Calculations on orthorhombic CaLaIrZn (Amm2) (-0.75% axial strain in the [001] direction) with PET-OMat-S (machine-learned potential) yield a mean atomic volume of 24.8 Å³/atom.

Calculations on alpha-tungsten(VI) chloride (under 4.5 GPa pressure) with r2SCAN+rVV10 yield a mean atomic volume of 21.1 Å³/atom. Experimentally, WCl6 (R-3) at ambient pressure has a volume of 25.50 Å³/atom (diffraction).

With PET-OMAD-S (machine-learned potential), we obtain for rhombohedral KNaSr2Cl6 (R3) (-2.4% (10-10) biaxial strain) a mean atomic volume of 29.7 Å³/atom.

Calculations on tetragonal RuRhCo2Al4 (I4/mmm) (+0.75% (001) biaxial strain) with SevenNet-l3i5 (machine-learned potential) yield a mean atomic volume of 12.7 Å³/atom.

Calculations on rhombohedral Pt6Se (R-3m) with GFN1-xTB (tight binding) yield a mean atomic volume of 17.2 Å³/atom.

With r2SCAN+rVV10, we obtain for hexagonal TaW3Se8 (P-6m2) (+0.8% (0001) biaxial strain) a mean atomic volume of 21.4 Å³/atom.

Calculations on rhombohedral YAl3N4 (R3m) with r²SCAN yield a mean atomic volume of 12.1 Å³/atom.

Calculations on trigonal LuScS2 (P-3m1) with GGA-PBEsol yield a mean atomic volume of 18.0 Å³/atom.

With r2SCAN+D3(BJ), we obtain for monoclinic C4H4N8 (P21/c) (under 4 GPa pressure) a mean atomic volume of 8.6 Å³/atom. In experiments on C4H4N8 (P21/c) at ambient pressure, the volume is 10.52 Å³/atom (293 K, diffraction).

With DFT-LDA, we obtain for rhombohedral AgGaS2 (AGS) (R3m) a mean atomic volume of 18.1 Å³/atom. Experiment gives AgGaS2 (I-42d) a volume of 21.15 Å³/atom (diffraction).

With GGA-PBEsol, we obtain for tetragonal FeGa5 (I4/mcm) a mean atomic volume of 15.5 Å³/atom.

Calculations on monoclinic IrNiAg3Pt2 (Cm) with SevenNet-l3i5 (machine-learned potential) yield a mean atomic volume of 15.9 Å³/atom.

Calculations on orthorhombic C6H11NO2 (Pna21) (under 8 GPa pressure) with rVV10 yield a mean atomic volume of 6.4 Å³/atom.

With PET-OMAD-S (machine-learned potential), we obtain for tetragonal MgScAl6 (P4/mmm) (+0.5% (001) biaxial strain) a mean atomic volume of 17.3 Å³/atom.

With r²SCAN, we obtain for rhombohedral W2Ta3C5 (R-3m) a mean atomic volume of 10.9 Å³/atom.

With GGA-PBEsol, we obtain for tetragonal CaAg6Pb2 (P4/mmm) a mean atomic volume of 21.5 Å³/atom.

Calculations on triclinic C14H6Br2O2 (P-1) (under 4 GPa pressure) with r2SCAN+D3(BJ) yield a mean atomic volume of 9.8 Å³/atom. Experiment gives C14H6Br2O2 (P-1) at ambient pressure a volume of 11.91 Å³/atom (100 K, diffraction).

Calculations on tetragonal KLiWO4 (potassium lithium tungstate) (I-4) with r²SCAN yield a mean atomic volume of 19.1 Å³/atom.

With vdW-DF3-opt1, we obtain for cubic ScPtCuGa (F-43m) a mean atomic volume of 15.2 Å³/atom.

With r²SCAN, we obtain for WC-type molybdenum monophosphide (+2% (11-20) biaxial strain) a mean atomic volume of 14.8 Å³/atom. Experimentally, unstrained MoP (P-6m2) has a volume of 14.35 Å³/atom (diffraction).

With GGA-PBEsol, we obtain for orthorhombic NbW5Mo (Fmm2) (+1.5% (001) biaxial strain) a mean atomic volume of 16.1 Å³/atom.

With MACE-MPA-0 (machine-learned potential), we obtain for rhombohedral Rb2KCu3Bi2 (R-3m) a mean atomic volume of 32.5 Å³/atom.

With HSE06+D3, we obtain for orthorhombic Xe (xenon) (Fmmm) a mean atomic volume of 79.0 Å³/atom.

With DFT-LDA, we obtain for cubic LiVPtCd (F-43m) a mean atomic volume of 14.2 Å³/atom.